First-principles data

Cu2Ni3(10-11) surface (R-3m, #166), 8.5 Å thick layer by GGA-PBEsol => magnetization M 0.3 Bohr magnetons per atom
V2MoSi (Ama2), (110) surface, 3.8 Å film by r2SCAN+D3(BJ) (remark: doubtful: it includes the strain energy of another functional's geometry) => surface formation energy 3.2 J/m2
InZnZr2 (P4/mmm, #123) by LDA => density of states N(E) averaged over approximately E_F ± 0.4 eV 0.830 states/eV per atom
MgSc4ZnO8 (R3m) by HSE => theoretical largest spacing between adjacent energy levels near the Fermi level 5.777 eV, theoretical energy separation between the highest filled and lowest empty states 5.777 eV
La6LuYO2 (Pmma, #51) by r²SCAN => density of states N(E) averaged over approximately E_F ± 0.4 eV 0.899 states/eV per atom
AuAg5 (P4/mmm), (110) surface, 6.1 Å film by GGA-PBEsol => surface formation energy 1.2 J/m2
In6MgCa2 (P-3m1, #164) by r²SCAN => theoretical band gap 0.0 eV
RhSbS3 (P21/m, #11), two-dimensional (2D) nanosheet, 1L nanosheet by mTASK => valence band maximum below the vacuum level 4.9 eV
AuLiS2(100) surface (C2/m, #12), 13.4 Å thick layer by HSE => E_vac − E_CBM 5.3 eV
tetraberyllium boride (Be4B) (P4/nmm, #129), Zn_Be center (11-fold site), dopant: Zn, 6.25% by GGA-PBEsol => density of states N(E) averaged over approximately E_F ± 0.4 eV 0.099 states/eV per atom
Zr2Hf3CN4 (I4/mmm, #139) by GGA-PBEsol => density of states N(E) averaged over approximately E_F ± 0.2 eV 0.277 states/eV per atom, arithmetic mean of the Voigt and Reuss shear moduli 174.8 GPa, Young's modulus (Voigt–Reuss–Hill average) 431.8 GPa, elastic modulus C11 491.6 GPa, elastic modulus C12 213.2 GPa, elastic modulus C13 109.4 GPa
Ni4CoFe2(11-20) surface (R3m, #160), 4.9 Å thick layer by GGA-PBEsol => magnetization M 1.4 Bohr magnetons per atom
YbPd2Si (Pnma) by r²SCAN => unit-cell edge length a 7.375 Å, length of lattice vector b 6.906 Å, unit-cell edge length c 5.454 Å, crystallographic density D_x 9.899 g cm⁻³, average nearest-neighbor distance ⟨d_NN⟩ 2.591 Å, shortest interatomic distance 2.478 Å [observed: a = 7.178, b = 6.934, c = 5.441 Å (298 K, X-ray diffraction, on the paper's own axes)]
Ba2Cu2Cd2S5 (C2/m) by HSE => unit-cell edge length a 14.68 Å, length of lattice vector b 4.119 Å, unit-cell edge length c 9.286 Å, crystallographic density D_x 5.080 g cm⁻³, average nearest-neighbor distance ⟨d_NN⟩ 2.533 Å, lattice angle β of the conventional cell 113.7 degrees
CaMg3Zn (P21/m) by r²SCAN => shortest interatomic distance 2.766 Å
AlGaSrSe4(100) surface (P4/nbm, #125), 3.8 Å thick layer by HISS => valence band maximum below the vacuum level 6.7 eV
SnW4S10 (Cm, #8), two-dimensional (2D) nanosheet, 2L by r2SCAN+D3(BJ) (remark: doubtful) => E_vac − E_CBM 5.5 eV
Pt2Ru5 (Immm, #71) by GGA-PBEsol => volume 14 Å³/atom
Cu2GeS3 (Imm2), (010) surface, 11.0 Å film by HSE => theoretical lowest direct band-gap energy E_dir 0.752 eV [observed: bulk Cu2GeS3 (Cc): band gap 1.59 eV (exciton photoluminescence)]
Hf2RuGe2 (P4/mbm), (100) surface, 6.4 Å film by HSE => theoretical band gap 0.0 eV
Al2Te5 (I4/m, #87) by LDA => theoretical band gap 1.2 eV
InYSe3(11-20) surface (R3c, #161), 3.5 Å thick layer by vdW-DF-C09 => theoretical band gap 0.8 eV
HfS2 (R-3m), sheet, 2 layers by mTASK => E_vac − E_CBM 4.6 eV
AlGa3P2Sb2 (Cmm2, #35), Sn_Ga center (site 2 of 2), substitution level 1/12 by r2SCAN+rVV10 => substitution energy 1.4 eV